crystal  space group  system  functional  result  experiment
CsFeO  I4/mmm  -  r²SCAN+U  maximum local magnetic moment 2.72 μ_B; magnetization 0.00 T; energy change from FM to the most stable non-FM ordering -68.6 meV per magnetic atom  -
Cr2O2(BO3)  C2/c  -  DFT-PBE  G 112 GPa; tensile modulus 284 GPa  -
MnBeF3  Pm-3m, cubic  -  r²SCAN+U  calculated energy gap 0.58 eV  -
Mn2CrO6  P-1  element: Li  r²SCAN+U  mean binding energy of lithium in the interstices 3.65 eV atom⁻¹; average Li insertion potential vs. Li metal 3.65 V; volume expansion upon Li insertion 4.8 %; energy above competing phases after full Li insertion 42 meV atom⁻¹; average Li intercalation voltage 3.65 V  -
cesium oxide  Fm-3m, cubic  -  DFT-PBE  atomic volume 32.2 A^3/atom  Cs2O (R-3m): volume 33.10 Å³/atom (diffraction)
Pb2Cd2Li5  P-3m1, trigonal  -  DFT-r2SCAN  formation energy per atom -0.31 eV atom⁻¹  -
SnCu2Tl2Te4  Ibam, orthorhombic  spin polarization neglected  r²SCAN+rVV10  formation energy per atom -0.19 eV atom⁻¹  -
SrTiAs2O6  R-3  -  DFT-r2SCAN  atomic volume 13.8 A^3/atom  -